Computed values

DFT-r2SCAN run on Sc2Pd3Al in P-3m1, no. 164 finished: a = 4.546 angstrom, c lattice constant = 11.13 angstrom
DFT-HSE06 run on RbNaZnS2 in C2/c, no. 15, substitutional Cu on the Zn site, 1 in 6 finished: a = 8.084 angstrom, unit-cell edge length b = 11.82 angstrom, c lattice constant = 6.503 angstrom, average nearest-neighbor distance at the 4-coordinate dopant site = 2.358 angstrom, volume change per atom = -0.301 %
DFT-PBEsol run on ordered GeS0.5Se0.5 in Cm, no. 8 finished: a = 6.650 angstrom, unit-cell edge length b = 3.841 angstrom, c lattice constant = 25.93 angstrom
DFT-r2SCAN run on La2Pd5P2 in P4/mmm finished: a = 4.249 angstrom, c lattice constant = 9.053 angstrom
DFT-HSE06 run on Sr2B2S5 in P1, no. 1, substitutional K on the Sr site (8-fold site), 1 in 8 finished: a = 5.758 angstrom, unit-cell edge length b = 6.150 angstrom, c lattice constant = 7.873 angstrom, average nearest-neighbor distance at the 8-coordinate dopant site = 3.209 angstrom, volume change per atom = 0.412 %
DFT-r2SCAN run on Sc4TiN5 in I4/mmm finished: a = 3.143 angstrom, c lattice constant = 22.16 angstrom
r²SCAN+D3(BJ) run on ZrSe3 in P21/m finished: a = 5.431 angstrom, unit-cell edge length b = 3.760 angstrom, c lattice constant = 9.473 angstrom [expt.: a = 5.411, b = 3.749, c = 9.44 Å (on the paper's own axes)]
DFT-PBEsol run on GdWO4Cl in C2/m, no. 12, substitutional Se on the Cl site, 1 in 4 finished: a = 10.56 angstrom, unit-cell edge length b = 7.317 angstrom, c lattice constant = 6.802 angstrom, average nearest-neighbor distance at the 2-coordinate dopant site = 2.876 angstrom, volume change per atom = 1.178 %
DFT-r2SCAN run on PtCu3Al3 in R3m, no. 160 finished: a = 2.786 angstrom, c lattice constant = 43.06 angstrom
DFT-r2SCAN run on B2 MnPd in Pm-3m, Mo substituting for Mn, 1 in 16 (remark: not the ground state; doubtful) finished: a = 3.117 angstrom, average nearest-neighbor distance at the 8-coordinate dopant site = 2.738 angstrom, volume change per atom = 0.542 %
DFT-r2SCAN run on Y2CrFe in R3m, no. 160, substitutional Mn on the Cr site, 1 in 7 finished: a = 3.724 angstrom, c lattice constant = 22.49 angstrom, average nearest-neighbor distance at the 3-coordinate dopant site = 2.142 angstrom, volume change per atom = -0.314 %
DFT-r2SCAN run on ordered BaS0.25Se0.75 in Pmmm, no. 47 finished: a = 4.658 angstrom, unit-cell edge length b = 6.596 angstrom, c lattice constant = 9.325 angstrom
DFT-r2SCAN run on Ti3Nb13 in Amm2, no. 38, substitutional Mo on the Ti site (next to 12 Nb and 2 Ti), 1 in 6 finished: a = 6.588 angstrom, unit-cell edge length b = 9.328 angstrom, c lattice constant = 9.258 angstrom, average nearest-neighbor distance at the 14-coordinate dopant site = 3.029 angstrom, volume change per atom = -0.432 %
DFT-r2SCAN run on BaAu2P4 in Fddd, no. 70 finished: a = 6.453 angstrom, unit-cell edge length b = 9.060 angstrom, c lattice constant = 22.27 angstrom, theoretical density = 6.686 g cm⁻³, nearest-neighbor distance averaged over all atoms = 2.411 angstrom, avg. distance from Au to its 2 NNs = 2.362 angstrom [expt.: a = 6.517, b = 8.867, c = 21.844 Å (293 K, diffraction, on the paper's own axes)]
DFT-r2SCAN run on SrV3O7 in Pmmn, no. 59, substitutional Ta on the vanadium site (9-fold site), 1 in 12 finished: a = 5.282 angstrom, unit-cell edge length b = 10.52 angstrom, c lattice constant = 5.421 angstrom, mean nearest-neighbor distance dNN of the dopant site = 1.786 angstrom, volume change per atom = 0.695 %
DFT-r2SCAN run on Cs2KRhF6 in Fm-3m, no. 225 finished: a = 9.062 angstrom [expt.: a = 9.049 Å (elpasolite, powder)]
DFT-r2SCAN run on Ti5Ru in P63/mmc, no. 194 finished: a = 5.485 angstrom, c lattice constant = 7.697 angstrom, theoretical density = 5.637 g cm⁻³, nearest-neighbor distance averaged over all atoms = 2.601 angstrom, smallest interatomic separation = 2.519 angstrom
DFT-HSE06 run on K2HgGeI6 in R3, no. 146, substitutional Cl on the I site (next to 1 Ge), 1 in 24 finished: a = 8.254 angstrom, c lattice constant = 24.57 angstrom, mean nearest-neighbor distance dNN of the dopant site = 2.368 angstrom, volume change per atom = -1.004 %
DFT-r2SCAN run on Cr2Ti2WC5 in R-3m, Mo substituting for W, 1 in 4 finished: a = 3.024 angstrom, c lattice constant = 36.53 angstrom, average nearest-neighbor distance at the 6-coordinate dopant site = 2.171 angstrom, volume change per atom = -0.038 %
DFT-r2SCAN run on tistarite (dititanium trioxide), substitutional Au on the Ti site, 25% Au finished: a = 5.195 angstrom, c lattice constant = 14.16 angstrom, average nearest-neighbor distance at the 6-coordinate dopant site = 2.480 angstrom, volume change per atom = 6.990 %
DFT-r2SCAN run on BaCo2F6 in P-31m, no. 162 finished: a = 5.400 angstrom, c lattice constant = 5.570 angstrom
DFT-r2SCAN run on La4InTe3 in I4/mmm, no. 139 finished: a = 6.517 angstrom, c lattice constant = 13.08 angstrom
r²SCAN+D3(BJ) run on ZrSnPt3Se10 in P3m1, Bi substituting for Se (site 7 of 10), 1 in 30 finished: a = 3.776 angstrom, c lattice constant = 27.77 angstrom, average nearest-neighbor distance at the 3-coordinate dopant site = 2.727 angstrom, volume change per atom = 0.067 %
DFT-PBEsol run on Hg2SnGeAs4 in I-4, Zn substituting for Hg (site 1 of 2), 1 in 8 finished: a = 6.003 angstrom, c lattice constant = 11.64 angstrom, average nearest-neighbor distance at the 4-coordinate dopant site = 2.477 angstrom, volume change per atom = -1.485 %